Calculations on In2BNP2 (P3m1) with GGA-PBEsol yield a density of states within about 0.4 eV of the Fermi level of 0.105 states/eV per atom. Calculations on a (001)-oriented surface of Pb2SnS3 (Immm) (slab thickness = 12.4 Å) with HSE12s yield a calculated band gap of 1.3 eV. In experiments on GaS (P63/mmc), the volume is 21.57 Å³/atom (diffraction). With r²SCAN+D3(BJ), we obtain for gallium(II) sulfide (C2/m) a volume of 22 Å³ per atom. Calculations on a (110)-oriented surface of In3Ga2Te5 (I4/mmm) (slab thickness = 9.1 Å) with HSE12 (remark: doubtful) yield a density of states within about 0.2 eV of the Fermi level of 0.319 states/eV per atom. Calculations on As replacing Ge in YNi2GeP (I4mm) (1 out of 5) with GGA-PBEsol yield a substitution energy of -0.1 eV. Calculations on a sheet of ZrTiS2Se2 with r²SCAN (remark: doubtful: it includes the strain energy of another functional's geometry) yield an energy of mixing from TiSSe and ZrSSe as such sheets of 24.74 meV/atom. Calculations on Al2InGaP3Sb (Amm2) with r²SCAN yield a longitudinal speed of sound in a polycrystal of 5.715 km/s, a transverse speed of sound in a polycrystal of 3.249 km/s and an elastic Debye temperature of 374.2 K. Calculations on GaAl2AsSb2 (Cm) with HSE yield a calculated smallest direct gap of 1.617 eV. Calculations on a (110)-oriented surface of ScZr4Cu (P4/mmm) (slab thickness = 8.9 Å) with GGA-PBEsol yield a density of states within about 0.2 eV of the Fermi level of 1.444 states/eV per atom. Calculations on Pd replacing Ge in L12 Ni3Ge (Pm-3m) (1 out of 8) with r²SCAN yield a density of states within about 0.4 eV of the Fermi level of 0.785 states/eV per atom, a spin polarisation near the Fermi level of -30.90 %, a net spin moment of the cell of 4.467 μB and a largest spin moment on one atom of 0.212 μB. With TM, we obtain for a neutral Sr vacancy (next to 4 Pd, 6 Sr and 3 Zn) in Sr4PdZn3 (Pmm2) (32-atom cell) a density of states within about 0.4 eV of the Fermi level of 0.695 states/eV per atom. With HSE, we obtain for a (11-20)-oriented surface of Ta2TiSiC4 (P3m1) (slab thickness = 6.5 Å) (remark: doubtful: it includes the strain energy of another functional's geometry) a surface energy of 2.1 J/m². Calculations on the (010) surface of SrHN (Pnma) (9.7 Å film) with LDA (remark: doubtful: it includes the strain energy of another functional's geometry) yield a surface energy of 1.0 J/m². With PBEsol0, we obtain for Pd substituting for Ni in Mg3NiO4 (Pm-3m) (1 in 8) a calculated widest gap near the Fermi level of 3.765 eV, a calculated gap between filled and empty levels of 3.765 eV, a net spin moment of the cell of 0.000 μB and a largest spin moment on one atom of 1.669 μB. As measured, YSi2 (phase not stated) has a band gap of 0 eV (metallic, no gap). With HSE, we obtain for AlB2-type yttrium disilicide a calculated band gap of 0.0 eV. Calculations on Cu2In2SeS3 (C2) with PET-OMat-S (machine-learned potential) yield an energy of formation of -0.5 eV per atom. With HSE, we obtain for a neutral Ni monovacancy in cubic perovskite strontium nickelate (40-site supercell, all Δμ = 0 relative to the elemental phases) (remark: doubtful: it includes the strain energy of another functional's geometry) a defect formation energy of 7.3 eV. Calculations on a neutral Au monovacancy (site 2 of 2) in AuTlSb (Pna21) (periodic cell with 24 atoms) with r²SCAN yield a mean outward shift of the defect site's first shell of neighbours of -0.228 Å and a largest shift of a host atom of 0.551 Å. With GGA-PBEsol, we obtain for Ti4Ag7Au (I4mm) a volume of 17 Å³ per atom. Calculations on Sb substituting for Ti in C15 TiCo2 (Fd-3m) (1 in 16) with r²SCAN (remark: doubtful: it includes the strain energy of another functional's geometry) yield a substitution energy of -2.6 eV. Calculations on a neutral Cs monovacancy (next to 2 As, 4 Ca, 4 Cs and 4 P) in Cs2Ca2PAs (P4mm) (periodic cell with 48 atoms) with r²SCAN+D4 yield a net spin moment of the cell of 1 μB and a largest spin moment on one atom of 0.061 μB. Calculations on a (101)-oriented surface of Ca5RhPd4 (P4/mmm) (slab thickness = 10.3 Å) with rev-vdW-DF2 (remark: doubtful: it includes the strain energy of another functional's geometry) yield a surface energy of 1.2 J/m². With PET-OMAD-S (machine-learned potential), we obtain for Ru3Pd3Al4Ga2 (C2/m) an energy of formation of -0.7 eV per atom. With r²SCAN, we obtain for S replacing Br (next to 2 Be) in CsBeBr3 (Cmc21) (1 out of 18) a net spin moment of the cell of 1 μB and a largest spin moment on one atom of 0.491 μB. With r²SCAN+SOC, we obtain for Ga replacing Zn in VIr2Zn (P4/mmm) (1 out of 8) a substitution energy of -0.5 eV. Calculations on Si substituting for Bi in InBi (P4/nmm) (25% Si) with LDA yield a density of states within about 0.4 eV of the Fermi level of 0.427 states/eV per atom. Calculations on the (110) surface of Ta4Rh (I4/m) (5.0 Å film) with HSE12+SOC yield a work function of 4.0 eV. With OFR2, we obtain for Au replacing Cu (site 4 of 4) in Mo3Cu4Al4 (Cm) (1 out of 12) a density of states within about 0.4 eV of the Fermi level of 0.528 states/eV per atom. Calculations on NiAu2 (C2/m) with EAM (force field) yield a bulk modulus of 153 GPa. Calculations on a (101)-oriented surface of TiAu4 (I4/m) (slab thickness = 6.7 Å) with GGA-PBEsol yield a surface energy of 1.7 J/m². Calculations on a (110)-oriented surface of Sc2SbTe (P4/mmm) (slab thickness = 8.7 Å) with HSE yield a work function of 3.4 eV. With r²SCAN, we obtain for Mg2CrMn3S8 (R-3m) a lattice constant a of 7.254 Å and a lattice constant c of 17.81 Å.